First-principles data

With r2SCAN+D3(BJ)-ATM+SOC, we obtain for Ca substituting for La in LaYAuSi3 (Fmmm) (1 in 4) a density of states within about 0.4 eV of the Fermi level of 0.328 states/eV per atom. Calculations on Bi incorporated on the Cu sublattice in chalcopyrite CuBS₂ (1 in 8) with HSE06 (remark: doubtful: the moment doesn't fit the electron count, so bands are partly filled on this k-mesh) yield a calculated widest gap near the Fermi level of 0.692 eV, a calculated gap between filled and empty levels of 0.000 eV, a net spin moment of the cell of 1.5 μB and a largest spin moment on one atom of 0.394 μB. Measurements on undoped CuBS2 (I-42d) find a band gap of 3.61 eV (powder, UV-Vis diffuse reflectance). With BEEF-vdW, we obtain for barium lutetium oxide (Ba₃Lu₄O₉) (R32) (remark: doubtful: it includes the strain energy of another functional's geometry) an energy of formation of -3.28 eV per atom. With MEAM (force field), we obtain for the Mn-Fe compound MnFe₇ (I4/mmm) a lowest optical phonon at the zone centre (negative if imaginary) of 148.6 cm⁻¹. Calculations on the (10-10) surface plane of lanthanum platinum arsenide (La₂PtAs₂) (P6₃/mmc) (3.8 Å film) with HSE06 yield a calculated smallest direct gap of 0.634 eV. Calculations on Sn incorporated on the Zn sublattice (site 2 of 2) in 4H-zinc sulfide (P6₃mc) (1 in 16) with PBEsol yield a substitution energy of 2.33 eV. With rev-vdW-DF2, we obtain for a Zr₃MoC₂N₂(010) slab (Cm) (8.0 Å film) (remark: doubtful: it includes the strain energy of another functional's geometry) a surface energy of 2.94 J/m². With r2SCAN+rVV10, we obtain for the (110) surface plane of ruthenium iron phosphide (RuFeP₄) (P2/m) (4.9 Å film) (remark: doubtful) a work function of 4.58 eV. With SevenNet-l3i5 (machine-learned potential), we obtain for H₈N₂ClF (F-43m) a volume of 8.3 Å³ per atom. Calculations on a neutral C interstitial in LiScC2O6 (R-3) (30-atom cell) with HSE06 yield a largest shift of a host atom of 0.783 Å. Calculations on the (100) surface plane of V-Mo compound VMo₄ (C2/m) (18.9 Å film) with HSE06 yield a calculated band gap of 0.00 eV. With PBEsol, we obtain for Mg₄SiGeSe₈ (F-43m) an energy of formation of -0.75 eV per atom. Calculations on the (110) surface of CoNiAs (F-43m) (5.7 Å film) with PET-OMat-S (machine-learned potential) yield a surface energy of 1.36 J/m². Calculations on the (010) surface of Sc3PTe (P21/m) (5.8 Å film) with LDA yield a work function of 3.56 eV. Calculations on the Ta-Nb-Co compound TaNbCo (Fmmm) with MACE-MPA-0 (machine-learned potential) (remark: without LO-TO splitting) yield a top optical phonon of 248 cm⁻¹. With LDA, we obtain for strontium zinc antimonide (Sr₂ZnSb₂) (Cmc2₁) (remark: doubtful: it includes the strain energy of another functional's geometry) an energy of formation of -0.85 eV per atom. With r2SCAN+SOC, we obtain for a neutral missing La atom (14-fold site) in La-Pd compound La₃Pd (Cmcm) (24-atom cell) a density of states within about 0.4 eV of the Fermi level of 1.264 states/eV per atom. With PBEsol, we obtain for the (010) surface plane of Fe-Co-Pd compound FeCo₃Pd₃ (Imm2) (5.3 Å film) a density of states within about 0.2 eV of the Fermi level of 1.319 states/eV per atom, a spin polarisation near the Fermi level of -70.51 % and a largest spin moment on one atom of 3.007 μB. Calculations on GaAl4N2P3 (I-4m2) with HISS yield a calculated band gap of 1.01 eV. Calculations on a neutral missing F atom (site 3 of 3) in palladium fluoride (PdF₅) (C2/c) (36-atom cell, Pd-rich) with rev-vdW-DF2 (remark: doubtful: it includes the strain energy of another functional's geometry) yield a defect formation energy of 0.11 eV. With PET-OMat-S (machine-learned potential), we obtain for Zn incorporated on the Al sublattice (next to 6 Al, 4 Co, 3 Ir and 1 Ni) in Ir-Co-Ni-Al compound IrCo₂NiAl₄ (R-3m) (1 in 16) a substitution energy of 1.12 eV. Calculations on Na incorporated on the Si sublattice in disilicon dinitride oxide (Si₂N₂O) (Cmc2₁) (1 in 12) with r²SCAN (remark: doubtful) yield a largest spin moment on one atom of 0.575 μB. Calculations on a sheet of Hf3S5Te (P31m) (1 layer) with r2SCAN+D3(BJ) yield a cleavage energy of 0.29 J/m². Calculations on neutral Al on the Sc site in Y-Sc-Al compound YSc₂Al (P4/mmm) (32-atom cell, from the pure elements) with r²SCAN yield a defect formation energy of -0.55 eV. Calculations on barium titanium nickel phosphide (BaTiNiP₂) (I-4m2) with SOGGA11-X yield a calculated widest gap near the Fermi level of 1.799 eV and a calculated gap between filled and empty levels of 1.799 eV. Calculations on the (100) surface of WAlO4 (Cmmm) (12.7 Å film) with r²SCAN yield a mean distance to the nearest neighbour of 1.824 Å, a distance between the film's outermost nuclei of 12.65 Å and a shortest distance between two atoms of 1.666 Å. Calculations on a neutral La vacancy in LaZnHfAs3 (P21/m) (24-atom cell, from the pure elements) with HSE06 (remark: doubtful: it includes the strain energy of another functional's geometry) yield a defect formation energy of 6.03 eV. With r2SCAN+rVV10, we obtain for Pd substituting for Au in NiAu2 (I4/mmm) (1 in 18) (remark: doubtful) a density of states within about 0.4 eV of the Fermi level of 0.816 states/eV per atom, a spin polarisation near the Fermi level of -21.89 %, a net spin moment of the cell of 2.836 μB and a largest spin moment on one atom of 0.814 μB. With rVV10, we obtain for OsO₂Cl₂ (I4/mmm) a net moment of 0.06 μB per atom. With r²SCAN, we obtain for neutral Ru on the W site (site 1 of 3) in W-Mo-Ru compound W₃MoRu₁₂ (Pmm2) (32-atom cell) a mean outward shift of the defect site's first shell of neighbours of -0.017 Å and a largest shift of a host atom of 0.023 Å. With PET-OMat-S (machine-learned potential), we obtain for the (11-20) surface plane of rubidium magnesium chromium bromide (RbMgCrBr₆) (P312) (6.6 Å film) a surface energy of 0.13 J/m². With HSEsol, we obtain for titanium molybdenum germanide (TiMoGe₄) (F222) a calculated band gap of 0.00 eV.